Computed values

With AK13, we obtain for RbK5P2 [P3m1] (ε_biax = +1.5% in the (0001) plane, all other strains zero) a calculated smallest direct gap of 3.729 eV.

With HSE06 hybrid DFT, we obtain for Sn3AsO4F3 [R3] (on the lattice of Sn3PO4F3) a calculated smallest direct gap of 4.520 eV.

Calculations on CsHgBiF6 [P3] with vdW-DF3-opt1 yield a calculated smallest direct gap of 3.045 eV.

When CuSbS2 (Pnma) at ambient pressure is measured, the smallest direct gap is 1.45 eV (powder, diffuse reflectance). With BEEF-vdW, we obtain for chalcostibite copper antimony disulphide [Pnma] (P = 2 GPa) a calculated smallest direct gap of 0.982 eV.

Calculations on Ag2LuGaSe2Te2 [C2] with r2SCAN meta-GGA yield a calculated smallest direct gap of 1.510 eV.

With DFT (PBEsol), we obtain for ScRhTe [F-43m] a calculated smallest direct gap of 0.527 eV.

Calculations on MgBe5S2Te4 [P3m1] (-3% axial strain in the [0001] direction) with TPSSh yield a calculated smallest direct gap of 1.915 eV, an energy relative to the unstrained cell of 8.088 meV/atom and a uniaxial stress, positive in tension of -3.985 GPa.

Calculations on POBr [P4/nmm] with HSE06+D3(BJ) yield a calculated smallest direct gap of 2.122 eV and a hole mass (harmonic mean over directions) of 0.485 m_e.

Calculations on Li3LaSb2 [P-3m1] with HSE06 hybrid DFT yield a calculated smallest direct gap of 1.107 eV.

Calculations on Rb2NaInCl6 [Fm-3m] with GW (G₀W₀@HSE06) yield a calculated smallest direct gap of 6.446 eV and a median energy of the optical transitions of 13.11 eV.

Calculations on SrMg2SbBi [P3m1] with HSE06 hybrid DFT yield a calculated smallest direct gap of 1.580 eV.

Calculations on LuScAu2O6 [P2/m] with HISS yield a calculated smallest direct gap of 2.979 eV.